Computed values

- monoclinic ordered In2S0.5Se0.5 [#12], under biaxial strain of +2% in the (001) plane: r²SCAN+SOC atomic volume 26.9 Å^3/atom
- rhombohedral LiNO3 [#155]: HSE06 hybrid DFT atomic volume 10.3 Å^3/atom
- cubic CoTaSi [#216]: HSE06 hybrid DFT atomic volume 14.4 Å^3/atom
- hexagonal In2LiAuO4 [#187], external pressure of 4 GPa: r²SCAN+SOC atomic volume 13.7 Å^3/atom
- tetragonal AuAgBeGeS4 [#82]: HSE06 hybrid DFT atomic volume 19.7 Å^3/atom
- tetragonal AlMgBa4 [#123]: GGA-PBEsol atomic volume 43.8 Å^3/atom
- monoclinic Sr4Zn2SbAsBi2 [#8]: GGA-PBEsol atomic volume 31.2 Å^3/atom
- Z-phase CrNbN: DFT-LDA atomic volume 10.7 Å^3/atom [experiment: volume = 11.36 Å³/atom (diffraction)]
- rhombohedral Al2BaB2O7 [#155]: r2SCAN meta-GGA atomic volume 14.9 Å^3/atom
- cubic Zn2Pt6N [#225]: r²SCAN+rVV10 atomic volume 14.2 Å^3/atom
- orthorhombic VCa3N3 [#63]: PET-OMat-S (machine-learned potential) atomic volume 16.1 Å^3/atom [experiment: volume = 16.02 Å³/atom (diffraction)]
- rhombohedral Zn2Cd3Se2Te3 [#160]: r²SCAN+D3(BJ) atomic volume 29.4 Å^3/atom
- tetragonal ordered Zr2Ge0.5Si0.5 [#97]: r2SCAN meta-GGA atomic volume 19.7 Å^3/atom
- rhombohedral Ni2PtSi4 [#166]: MACE-MPA-0 (machine-learned potential) atomic volume 13.9 Å^3/atom
- Ti2Pt2Ni2InAl [P-4m2], at 9 GPa: vdW-DF3-opt2 atomic volume 14.0 Å^3/atom
- tetragonal CuCaN [#131]: GGA-PBEsol atomic volume 14.9 Å^3/atom
- BaMgPF [P4/nmm]: GGA-PBEsol atomic volume 21.5 Å^3/atom
- rhombohedral CuPdSr2 [#160], under biaxial strain of -1% in the (11-20) plane: CHGNet 0.3.0 (machine-learned potential) atomic volume 31.5 Å^3/atom
- tetragonal MoNaLiO4 [#82]: r2SCAN meta-GGA atomic volume 16.0 Å^3/atom
- TaIrRhZn [I-4m2], +0.75% uniaxial strain along [001]: DFT-LDA atomic volume 14.3 Å^3/atom
- orthorhombic TeO2 [#26]: HSE06+D3(BJ) atomic volume 15.0 Å^3/atom [experiment: TeO2 (P41212): volume = 14.70 Å³/atom (diffraction)]
- tetragonal Ag2KSbSe4 [#121]: BEEF-vdW atomic volume 30.8 Å^3/atom
- rhombohedral ordered Al0.5Ga0.5N [#160]: vdW-DF-C09 atomic volume 11.1 Å^3/atom
- orthorhombic SnCuAg2 [#47]: PET-OMat-S (machine-learned potential) atomic volume 17.9 Å^3/atom
- hexagonal InPt5 [#189], under biaxial strain of -0.8% in the (0001) plane: HSE06 hybrid DFT atomic volume 15.8 Å^3/atom
- AlVO4 [C2/m]: HSE06 hybrid DFT atomic volume 10.6 Å^3/atom
- orthorhombic ordered Cd0.25Hg0.75Te [#38]: BEEF-vdW atomic volume 38.1 Å^3/atom
- orthorhombic NiPtMoTa [#47]: r2SCAN meta-GGA atomic volume 14.6 Å^3/atom
- monoclinic GaAlS3 [#9]: GGA-PBEsol atomic volume 21.3 Å^3/atom
- hexagonal Al3CoSc3Ge2 [#189], under biaxial strain of +1% in the (10-10) plane: HSE06 hybrid DFT atomic volume 17.0 Å^3/atom
- trigonal HfCs2F6 [#164]: GGA-PBEsol atomic volume 19.3 Å^3/atom [experiment: volume = 19.65 Å³/atom (diffraction)]
- tetragonal PdMoNb [#129], under biaxial strain of -2% in the (001) plane: TM atomic volume 15.8 Å^3/atom